triclinic Ga₂Ni₇O₁₀ (P1̄) was studied in r²SCAN+U, where its B_0 equals 188 GPa.

Within r2SCAN meta-GGA, trigonal CdSc₃B₄Sb₂ (P3̄m1) is found to have a total magnetic moment per atom of 0.00 μB/atom.

AgTaO3 (R-3c) was studied in HSE06 hybrid DFT, where its computed E_g (direct) equals 3.62 eV, its computed energy gap including spin-orbit interaction equals 3.49 eV, its density equals 9.20 g/cm3 and its energy above the lowest-energy combination of other phases equals 8 meV per atom. When AgTaO3 (perovskite type) is measured, the density is 9.244 g/cm³ (X-ray cell volume).

Within a hydrogen-like model (on r²SCAN's band mass), a N vacancy defect in triclinic SnAl₄In₃Zn₂MgSbN₁₂ (P1) (remark: a hydrogen-like estimate) is found to have a donor ionization energy of 0.03 eV.

Within r²SCAN+D4, tetragonal Si₂Te₃I₂ (P4̄) is found to have a total magnetic moment per atom of 0.00 μB/atom.

Within a fit to the RPA's screening (on r²SCAN's bands), Sr3Ta4O12F2 (R-3m) is found to have a reciprocal screening length of 1.34 Å⁻¹.

PbSb2Te4 (R-3m) was studied in r²SCAN+rVV10, where its V/N equals 33.2 Å^3/atom.

Within r²SCAN for the defects, against the other code's G0W0 band edges, tetragonal AgLa₁₅O₂₄ (I4/m) is found to have a p-type Fermi-level pinning energy relative to the G₀W₀ valence band maximum of 1.09 eV and a depth of the n-type pinning level below the G₀W₀ quasiparticle CBM of 0.53 eV.

Within r2SCAN meta-GGA, the (110) surface of Nb3Ni2Si (Cmcm) (no spin) is found to have a surface energy of 2.48 J/m^2.

Within r2SCAN meta-GGA, trigonal Mo₃W₁₀TaAs (P3m1) is found to have a B_0 of 285 GPa.

Li4CaAl2 (I4/mmm) was studied in r2SCAN meta-GGA, where its density equals 1.52 g/cm3, its energy above the lowest-energy combination of other phases equals 26 meV per atom, its atomisation energy per atom equals 2.36 eV atom⁻¹ and its density of states at the Fermi energy equals 0.29 per eV per atom.

hexagonal ZnAgAsO₄ (P6₃) was studied in r2SCAN meta-GGA, where its E_f equals -1.22 eV atom⁻¹.

orthorhombic SnHgSe (Cmme) was studied in r²SCAN+rVV10, where its total magnetic moment per atom equals 0.00 μB/atom.

orthorhombic GaCa₂Si₃ (Imm2) was studied in r2SCAN meta-GGA, where its computed energy band gap equals 0.00 eV.

Within r2SCAN meta-GGA, tetragonal ThZn₄La₂O₄S₅ (P4̄m2) is found to have a density of 5.55 g/cm3 and an atomisation energy per atom of 5.18 eV atom⁻¹.

Within r2SCAN meta-GGA, tetragonal Al₃CuLa (I4mm) is found to have a shear modulus of elasticity of 58 GPa and an elastic modulus of 141 GPa.

Within r2SCAN meta-GGA, tetragonal CaSr₂F₆ (I4/mmm) is found to have a B_0 of 79 GPa.

Within r2SCAN meta-GGA, monoclinic Al₅Ga₃Ge₆SiAs₉(010) surface (Cm) is found to have a workfunction of 4.23 eV.

trigonal V₇NbTi₆S₂₆ (P3̄) was studied in r2SCAN meta-GGA, where its E_f equals -1.27 eV atom⁻¹.

Within r2SCAN meta-GGA, cubic Li₁₅NaO₈ (F4̄3m) is found to have a density of 2.10 g/cm3, an energy above the lowest-energy combination of other phases of 35 meV per atom and an atomisation energy per atom of 3.89 eV atom⁻¹.

orthorhombic GaIr₄Sc₅ (Cmmm) was studied in r2SCAN meta-GGA, where its V/N equals 16.9 Å^3/atom.

Within r2SCAN meta-GGA, rhombohedral Ga₄CdPt₄Si₃ (R3m) is found to have a density of 9.91 g/cm3, an energy above the lowest-energy combination of other phases of 36 meV per atom, an atomisation energy per atom of 4.61 eV atom⁻¹ and a density of states at the Fermi energy of 0.30 per eV per atom.

Ca2Cu3TaO6 (C2/m) was studied in a learned potential, on a structure that the potential relaxed and DFT didn't, where its equilibrium volume V_0 from ML force field relaxation only (no DFT relaxation) equals 14.20 Å^3/atom, its MLFF formation energy E_form of the MLFF-optimised structure without DFT re-optimisation equals -2.309 eV atom⁻¹ and its ΔE_MLIP vs. competing phases (MLIP-relaxed, not DFT-relaxed) equals 16 meV per atom.

hexagonal Ti₄AlN₃(101̄2) surface (P6₃/mmc) was studied in DFT (PBEsol), where its surface energy equals 2.23 J/m^2.

Within r2SCAN meta-GGA, He at an interstitial site in orthorhombic Nb₂CaO₄ (Pnma) is found to have a binding energy of a single interstitial He atom of -1.59 eV, a volume change on inserting one He atom of 11.0 Å^3 and a change in the cell's net magnetic moment due to a single helium interstitial of 1.86 μB.

triclinic Sc₇Bi₇Sr₁₆KIO₄₈ (P1̄) was studied in HSE06 hybrid DFT, where its total magnetic moment per atom equals 0.00 μB/atom.

Within r2SCAN meta-GGA, tetragonal Hf₅Te₄ (I4/m) is found to have a B_0 of 83 GPa.

Within r²SCAN+U, rhombohedral Ru₄CdPb₃O₁₄ (R3̄m) is found to have a density of 8.45 g/cm3, an energy above the lowest-energy combination of other phases of -6 meV per atom and a density of states at the Fermi energy of 0.04 per eV per atom.

orthorhombic RuHf₂NaO₇ (Cmcm) was studied in r2SCAN meta-GGA, where its shear modulus of elasticity equals 96 GPa and its elastic modulus equals 240 GPa.

calcite-type ScBO₃ (R3̄c) was studied in r2SCAN meta-GGA, where its B_0 equals 176 GPa. In experiments on it, the bulk modulus is 166 GPa (synchrotron powder XRD in a diamond anvil cell at room temperature).

Within r²SCAN+rVV10, rhombohedral Al₁₁In₃O₁₈ (R32) is found to have an E_f of -2.97 eV atom⁻¹.

trigonal BeIr₃FeMg (P3m1) was studied in r2SCAN meta-GGA, where its V/N equals 12.9 Å^3/atom.